Simulation summary

We ran PET-OMat-S (machine-learned potential) on hafnium molybdenum nitride (HfMoN2) (space group #187) and found that its Voigt–Reuss–Hill shear modulus is 145.4 GPa, its Young's modulus E in the Hill approximation is 370.5 GPa, its single-crystal elastic constant C11 is 406.7 GPa, its single-crystal elastic constant C12 is 129.6 GPa, its single-crystal elastic constant C13 is 225.8 GPa and its single-crystal elastic constant C33 is 575.3 GPa.

We ran r²SCAN on Cs2KAsI6 (space group #225) and found that its electron band mass is 0.41 m₀.

We ran PBE on MnFeB2 (space group P21/m) (+0.5% biaxial strain in the (001) plane) and found that its electronic density of states near the Fermi level (within about 0.2 eV) is 0.459 states/eV per atom, its electron spin polarization in an energy window around EF is -56.04 % and its maximum local spin moment is 1.823 Bohr magnetons.

We ran PBE on layered hexagonal AlN and found that its volume is 10 A^3/atom. Experimentally, AlN (P63mc) has a volume of 10.43 Å³/atom (diffraction).

We ran PBE on scandium gallium aluminum antimonide (Sc2GaAl2Sb5) (space group #44) and found that its calculated minimum vertical band gap is 0.764 eV.

When SrCaHf2O6 (space group I-42m) is calculated with PBEsol, the hole eff. mass (directional harmonic avg.) is 0.934 m₀.

We ran EAM (force field) on Ti7Cu3Al4 (space group P4mm) (-2% biaxial strain in the (001) plane) and found that its volume is 16 A^3/atom.

When GeSiO4 (space group #12) is calculated with PBEsol, the mass per unit volume is 5.276 g/cm3, the mean nearest-neighbor separation is 1.807 Å, the unit-cell parameter a is 8.618 Å, the length of lattice vector b is 5.567 Å, the lattice constant c is 8.645 Å and the lattice angle β of the conventional cell is 90.19 °.

We ran GW (G₀W₀@PBE) on wurtzite BP (+3% [11-20] uniaxial strain) and found that its calculated minimum vertical band gap is 3.179 eV. Measurements on BP (F-43m) find a smallest direct gap of 4.25 eV (film, photo- and electroreflectance).

We ran PBE+rVV10L on LiAsO2 (space group #156) and found that its hole eff. mass (directional harmonic avg.) is 0.447 m₀.

When NbSSe (space group R3m) is calculated with PBE+D3(BJ), the electronic density of states near the Fermi level (within about 0.2 eV) is 0.854 states/eV per atom and the mean magnitude of the group velocity on the Fermi surface is 2.476 10⁵ m/s.

We ran PBEsol on a 2D sheet of SnTiS2Se2 and found that its electronic density of states near the Fermi level (within about 0.2 eV) is 0.215 states/eV per atom.

We ran MACE-MPA-0 (machine-learned potential) on Cs2KInI6 (space group Fm-3m) (+1.2% biaxial strain in the (001) plane) and found that its volume is 52 A^3/atom.

We ran SevenNet-l3i5 (machine-learned potential) on SnSiO4 (space group P21) (remark: without LO-TO splitting) and found that its top zone-centre optical mode is 1055 1/cm.

We ran SevenNet-l3i5 (machine-learned potential) on scandium indium bismuth oxide (ScInBi2O6) (space group #146) (applied [0001]–[11-20] shear of +6.75%) and found that its strain energy Es is 8.595 meV atom⁻¹ and its σ_shear is 2.789 GPa.

When a 2D sheet of WSSe is calculated with HSE06@PBE, the electron affinity (EA) is 3.3 eV.

We ran PBE on rhenium molybdenum oxide (Re2MoO9) (space group #123) (ε_biax = +4.5% in the (110) plane) and found that its calculated band gap is 0.0 eV.

When the Ni-Cu-Sn compound Ni3Cu3Sn2 (space group #38) is calculated with PBE, the volume is 14 A^3/atom.

We ran PBE+D3(BJ) on mercury antimonide (Hg4Sb) (space group #166) (under 4.5 GPa) and found that its calculated band gap is 0.0 eV.

We ran HSE06@PBE on GeSi3O8 (space group #12) (-1% [001] uniaxial strain) and found that its calculated minimum vertical band gap is 6.263 eV.

When a sheet of Ti2W2MoS10 is calculated with HSE06, the calculated minimum vertical band gap is 0.489 eV.

When lanthanum yttrium oxide (LaYO3) (space group #156) ((0001) plane strained biaxially by +3%, remaining dimensions unchanged) is calculated with GW (G₀W₀@PBE), the calculated minimum vertical band gap is 5.914 eV.

We ran PBE+D3(BJ) on Zn2AsBr (space group #160) and found that its volume is 25 A^3/atom.

When Hf8N5 (space group P-4m2) (+3.6% uniaxial strain along [001]) is calculated with PET-OMat-S (machine-learned potential), the strain energy Es is 13.40 meV atom⁻¹ and the uniaxial stress σ (positive in tension) is 8.219 GPa.